A (110) film of RaTe (about 13 Å thick) was studied in TASK, where its VBM depth below vacuum equals 3.75 eV.

Within HSE06, a (010)-oriented NbPtGe surface (space group P21/m, monoclinic) (slab thickness = 3.9 Å) is found to have a vacuum work function of 4.55 eV.

A (010)-oriented surface of Ag2Se (silver selenide) (space group Pnma, orthorhombic) (slab thickness = 9.6 Å) was studied in PBEsol, where its surface energy equals 0.24 J m⁻².

Within rev-vdW-DF2, a sheet of FeTaTe3 (space group P21/m) (1 layer) is found to have a vacuum work function of 4.92 eV.

Bismuth on the niobium site (Bi_Nb) in A15 Nb3Ir (site fraction 1/24) was studied in PBEsol, where its N(E) within ~0.4 eV of EF equals 0.752 states/eV per atom.

Within r2SCAN, a neutral missing ruthenium atom (v_Ru) (next to 6 Ru, 6 Sc and 2 Ti) in Sc5TiRu6 (space group Cmmm, orthorhombic) (36-atom cell, μi = μi(pure element)) is found to have an E_form of 1.62 eV.

MgPt3 (space group Pm-3m) was studied in LDA, where its N(E) within ~0.4 eV of EF equals 0.746 states/eV per atom, its isotropic shear modulus μ (Hill approximation) equals 100.2 GPa, its E_VRH equals 262.3 GPa, its elastic stiffness coefficient c11 equals 318.1 GPa, its elastic stiffness coefficient c12 equals 184.4 GPa and its elastic stiffness coefficient c44 equals 131.4 GPa.

LuTaO4 (lutetium tantalate) (space group C2/m, monoclinic) was studied in HSE06, where its V/N equals 14.8 Å3/atom. As measured, LuTaO4 (P2/c) has a volume of 11.92 Å³/atom (diffraction).

Mercury on the gallium site (Hg_Ga) (9-fold site) in SrPt6Ga4 (space group P-6m2, hexagonal) (site fraction 1/12) was studied in r2SCAN, where its N(E) within ~0.4 eV of EF equals 0.324 states/eV per atom.

Within r2SCAN, a (10-10)-oriented Zr3Pt2PdZn3 surface (space group P-62m, hexagonal) (slab thickness = 12.4 Å) is found to have an average distance from each atom to its closest neighbor of 2.644 angstrom, a distance between the top and bottom atomic planes of the slab of 10.67 angstrom and a shortest interatomic distance of 2.573 angstrom.

Within HISS+SOC, the (100) surface of CaBiO2I (space group I4mm) (6.0 Å film) is found to have a VBM depth below vacuum of 4.76 eV.

A neutral missing mercury atom (v_Hg) (site 1 of 2) in Hg2ZnSe3 (space group P3m1, trigonal) (24-atom cell, μi = μi(pure element)) was studied in r2SCAN, where its E_form equals 1.98 eV.

a (100)-oriented LaFeSi2 surface (space group Cmcm, orthorhombic) (slab thickness = 4.1 Å) was studied in PBEsol, where its surface energy equals 1.70 J m⁻².

A slab model of the (001) surface of SrCuSn2 (approx. thickness 9 Å, Ge instead of the outermost Sn) was studied in optPBE-vdW, where its vacuum work function equals 4.00 eV.

In7FeSe8 (space group Cm, monoclinic) (large pair separation) was studied in rVV10 (remark: doubtful: the moment doesn't fit the electron count, so bands are partly filled on this k-mesh), where its total spin moment ms of the cell equals 7.772 μ_B and its maximum local spin moment equals 3.134 μ_B.

Within HISS+SOC, the (100) surface of Mg2HfO4 (space group C2/m) (10.6 Å film) is found to have a VBM depth below vacuum of 8.05 eV.

Within PBEsol, the (110) surface of YB6 (space group Pm-3m) (14.4 Å film) is found to have a N(E) within ~0.2 eV of EF of 0.205 states/eV per atom.

Within PBEsol, a slab model of the (10-11) surface of Nb6Ni7 (approx. thickness 8 Å, Ta instead of the outermost Nb) is found to have a vacuum work function of 4.34 eV.

Within PBEsol, neutral hydrogen in an interstitial position (H_i) in RbAg3Te2 (space group P-3m1, trigonal) (periodic cell with 36 atoms) is found to have a total spin moment ms of the cell of 1 μ_B and a maximum local spin moment of 0.166 μ_B.

Antimony on the sulfur site (Sb_S) (site 1 of 7) in TaMo3S7Te (space group P3m1, trigonal) (site fraction 1/28) was studied in r²SCAN+D3(BJ)-ATM, where its N(E) within ~0.4 eV of EF equals 0.183 states/eV per atom.

Tantalum on the yttrium site (Ta_Y) (14-fold site) in Y6NiIn2 (space group P-62m, hexagonal) (site fraction 1/18) was studied in r²SCAN+SOC, where its substitution energy equals 1.15 eV.

Within rVV10, selenium on the chlorine site (Se_Cl) in SrH4O2Cl2 (space group C2/c, monoclinic) (site fraction 1/8) is found to have a total spin moment ms of the cell of 1 μ_B and a maximum local spin moment of 0.418 μ_B.

Within PBEsol+SOC, a (110)-oriented Hf2FePtSb2 surface (space group I-42d, tetragonal) (slab thickness = 6.6 Å) is found to have a surface energy of 1.82 J m⁻².

Within PBEsol, LaOsGe3 (space group I4mm, tetragonal) is found to have a N(E) within ~0.2 eV of EF of 0.382 states/eV per atom.